Ga₂BAs₃ (No. 44), biaxially strained by -2% in the (010) plane
functional: GGA-PBE
mean atomic volume: 20 Å3/atom

TaSi5C6 (P3m1)
functional: GGA-PBEsol
mean atomic volume: 11 Å3/atom

ZrSiTe (No. 129), uniaxially strained by -3% along [110]
functional: DFT-LDA
mean atomic volume: 21 Å3/atom
experimental value: unstrained ZrSiTe (P4/nmm): volume 21.58 Å³/atom (diffraction)

RuCuAl (No. 74)
functional: GGA-PBEsol
mean atomic volume: 14 Å3/atom

InAl₂ (No. 139), external pressure of 4 GPa
functional: r²SCAN
mean atomic volume: 18 Å3/atom

HfTi₅N₆ (No. 12), biaxially strained by -0.8% in the (010) plane
functional: GFN1-xTB (tight binding)
mean atomic volume: 9 Å3/atom

HfNb₂Mo₃N₆ (No. 187), ordered P6̄m2 structure with 0% unlike-atom pairs
functional: GGA-PBEsol
mean atomic volume: 10 Å3/atom

WMoS2Se2 (Pm)
functional: GFN1-xTB (tight binding)
mean atomic volume: 18 Å3/atom

C14 ScFe2 (P63/mmc), spins ferromagnetic
functional: GGA-PBEsol
mean atomic volume: 13 Å3/atom
experimental value: ScFe2 (Fd-3m): volume 14.53 Å³/atom (diffraction)

tetragonal SrHfO3 (I4/mcm)
functional: MACE-MPA-0 (machine-learned potential)
mean atomic volume: 14 Å3/atom

ordered Cd₀.₅Zn₀.₅ (No. 227)
functional: r²SCAN
mean atomic volume: 18 Å3/atom

PbAl₂HfO₆ (No. 155)
functional: PET-OMAD-S (machine-learned potential)
mean atomic volume: 10 Å3/atom

TiTa₄NbC₆ (No. 8)
functional: GGA-PBE
mean atomic volume: 11 Å3/atom

ScBi₂FeO₆ (No. 146)
functional: SevenNet-0 (machine-learned potential)
mean atomic volume: 13 Å3/atom

BaMgC2O6 (R-3m), +2.25% biaxial strain in the (10-10) plane
functional: GGA-PBE
mean atomic volume: 13 Å3/atom
experimental value: unstrained BaMgC2O6 (R-3m): volume 12.21 Å³/atom (diffraction)

NaSn₂As₂ (No. 166), uniaxially strained by +1.2% along [11̄00]
functional: PET-OMAD-S (machine-learned potential)
mean atomic volume: 26 Å3/atom
experimental value: unstrained NaSn2As2 (R-3m): volume 25.55 Å³/atom (diffraction)